| crystal | space group | system | method | remark | result | observed |
|---|---|---|---|---|---|---|
| Al4ScN5 | Cm | nitrogen-site silicon (site 4 of 5), 1 in 15 | mTASK | doubtful | calculated widest gap in the density of states around E_F 1.159 eV | Sc0.20Al0.80N (wurtzite, P63mc): band gap = 5.4 eV (film, optical absorption) |
| In4CuAg3Te8 | P-4 | - | DSH | - | calculated widest gap in the density of states around E_F 1.189 eV; calculated E_gap (HOMO-LUMO) 1.189 eV | - |
| Fe2CuAgO4 | P-6m2 | - | r2SCANh | - | calculated widest gap in the density of states around E_F 1.390 eV; calculated E_gap (HOMO-LUMO) 1.390 eV; maximum site-projected spin moment 4.188 Bohr magnetons | - |
| Zn3MgSe4 | P-43m | selenium-site tellurium, 1 in 16 | optB88-vdW | - | calculated widest gap in the density of states around E_F 1.581 eV; calculated E_gap (HOMO-LUMO) 1.581 eV | - |
| SnTiZrS6 | - | sulfur-site antimony (site 1 of 2) in a sheet, 1 in 24 | PBEsol | - | calculated widest gap in the density of states around E_F 0.438 eV; calculated E_gap (HOMO-LUMO) 0.000 eV | - |
| chalcopyrite ZnGeP2 | I-42d | W substituting for Ge, 1 in 10 | SG4 | - | calculated widest gap in the density of states around E_F 0.401 eV; calculated E_gap (HOMO-LUMO) 0.143 eV | undoped ZnGeP2 (I-42d): band gap = 2.0 eV (single crystal, absorption edge and electroreflectance) |
| rhombohedral double perovskite TaBiBa2O6 | - | bismuth-site iridium, 1 in 4 | MS0 | - | calculated widest gap in the density of states around E_F 1.680 eV; calculated E_gap (HOMO-LUMO) 1.680 eV | TaBiBa2O6 (R-3): band gap = 3.2 eV (film, 40 nm, optical absorption) |
| Ba2LaRuO6 | R-3 | Lu substituting for Ba, 1 in 6 | PBEsol | not the ground state | calculated widest gap in the density of states around E_F 1.576 eV; calculated E_gap (HOMO-LUMO) 0.000 eV | - |
| C6NH6Br3 | P21/m | - | r2SCAN+rVV10 | - | calculated widest gap in the density of states around E_F 3.760 eV; calculated E_gap (HOMO-LUMO) 3.760 eV | - |
| MnGeO3 | Cmcm | neutral germanium monovacancy, 30-atom cell | r2SCAN0 | not the ground state | calculated widest gap in the density of states around E_F 2.921 eV; calculated E_gap (HOMO-LUMO) 2.921 eV; M_tot per cell 26 Bohr magnetons; maximum site-projected spin moment 4.631 Bohr magnetons | - |
| orthorhombic perovskite HfSrO3 | Pnma | - | rev-vdW-DF2 | - | calculated widest gap in the density of states around E_F 4.216 eV; calculated E_gap (HOMO-LUMO) 4.216 eV | HfSrO3 (Pnma): band gap = 6.1 eV (film, spectroscopic ellipsometry) |
| AgZn3GaS5 | P1 | Tl substituting for Zn (site 4 of 6), 1 in 12 | DD-PBE0 | - | calculated widest gap in the density of states around E_F 0.947 eV; calculated E_gap (HOMO-LUMO) 0.903 eV; M_tot per cell 1 Bohr magnetons; maximum site-projected spin moment 0.211 Bohr magnetons | - |
| Al2Ga6N5P3 | Pm | - | HSE06 | - | calculated widest gap in the density of states around E_F 0.975 eV; calculated E_gap (HOMO-LUMO) 0.975 eV | - |
| Sc4C3 | I-43d | scandium-site indium, 1 in 16 | HSEsol | - | calculated widest gap in the density of states around E_F 0.979 eV; calculated E_gap (HOMO-LUMO) 0.979 eV | - |
| MoWSe3Te | P-3m1 | tellurium-site bismuth, 1 in 8 | MN15 | doubtful: a hybrid seldom loses a moment, so this one has probably kept a false state from its start | calculated widest gap in the density of states around E_F 0.812 eV; calculated E_gap (HOMO-LUMO) 0.000 eV; M_tot per cell 0.000 Bohr magnetons; maximum site-projected spin moment 0.001 Bohr magnetons | - |
| Cd4P7Te | P1 | middle pair | HSE06 | - | calculated widest gap in the density of states around E_F 1.125 eV; calculated E_gap (HOMO-LUMO) 1.125 eV | - |
| CdS | R3m | neutral sulfur monovacancy (site 4 of 4), 32-atom cell | HSE06 | - | calculated widest gap in the density of states around E_F 2.054 eV; calculated E_gap (HOMO-LUMO) 2.054 eV | undoped CdS (wurtzite, P63mc): band gap = 2.42 eV (at Γ) |
| layered NbLiO2 | - | lithium-site ruthenium, 1 in 8 | HSE06 | doubtful | calculated widest gap in the density of states around E_F 1.167 eV | - |
| Sr2H3NO6 | P-62m | P substituting for N, 25% P | HSE06 | - | calculated widest gap in the density of states around E_F 4.818 eV; calculated E_gap (HOMO-LUMO) 4.818 eV | - |
| Cu2MgSiS4 | Pmn21 | magnesium-site cadmium, 1 in 4 | r2SCAN | - | calculated widest gap in the density of states around E_F 1.971 eV; calculated E_gap (HOMO-LUMO) 1.971 eV | undoped Cu2MgSiS4 (Pmn21): band gap = 3.2 eV (powder, UV/Vis/NIR diffuse reflectance) |
| AlFeF6 | P-31c | neutral iron monovacancy, 48-atom cell | HSE06 | doubtful | calculated widest gap in the density of states around E_F 3.014 eV | - |
| VCdCsCl6 | P312 | neutral hydrogen at an interstitial site, 27-atom cell | r2SCAN | - | calculated widest gap in the density of states around E_F 1.594 eV; calculated E_gap (HOMO-LUMO) 0.023 eV | - |
| Al2CaO4 | P21/m | - | HSE06 | - | calculated widest gap in the density of states around E_F 6.920 eV; calculated E_gap (HOMO-LUMO) 6.920 eV | - |
| orthorhombic LaGaO3 | Pnma | Ti substituting for La, 1 in 8 | WC | - | calculated widest gap in the density of states around E_F 2.715 eV; calculated E_gap (HOMO-LUMO) 0.219 eV | undoped LaGaO3 (Pnma): band gap = 4.4 eV |
| cubic perovskite SrSiO3 | - | strontium-site zirconium, 1 in 8 | HSE06 | doubtful: the moment doesn't fit the electron count, so bands are partly filled on this k-mesh | calculated widest gap in the density of states around E_F 4.646 eV; calculated E_gap (HOMO-LUMO) 0.000 eV; M_tot per cell 1.75 Bohr magnetons; maximum site-projected spin moment 1.249 Bohr magnetons | - |
| Rb2PdSSe | Cmc21 | neutral Se-on-S antisite, 30-atom cell | HSE06 | - | calculated widest gap in the density of states around E_F 2.105 eV; calculated E_gap (HOMO-LUMO) 2.105 eV | - |
| ZnYCsTe3 | Cmcm | - | HSE06 | - | calculated widest gap in the density of states around E_F 2.185 eV; calculated E_gap (HOMO-LUMO) 2.185 eV | - |
| PtCuF6 | P-1 | copper-site chromium (site 1 of 2), 1 in 6 | B3LYP | doubtful | calculated widest gap in the density of states around E_F 1.565 eV | - |
| AlGa4InSb6 | P2 | neutral indium-on-gallium antisite defect (site 2 of 2), 24-atom cell | GW (G0W0 from HSE06) | - | calculated widest gap in the density of states around E_F 0.987 eV; calculated E_gap (HOMO-LUMO) 0.987 eV | - |
| Mo3WS6Te2 | Pm | - | optB86b-vdW | - | calculated widest gap in the density of states around E_F 0.794 eV; calculated E_gap (HOMO-LUMO) 0.794 eV | - |
| IrRbPoO6 | P312 | neutral copper at an interstitial site, 27-atom cell | B3LYP | - | calculated widest gap in the density of states around E_F 0.822 eV; calculated E_gap (HOMO-LUMO) 0.822 eV; M_tot per cell 5 Bohr magnetons; maximum site-projected spin moment 0.889 Bohr magnetons | - |
| HfS2Br2 | - | sheet | HSE06 | - | calculated widest gap in the density of states around E_F 2.750 eV; calculated E_gap (HOMO-LUMO) 2.750 eV | - |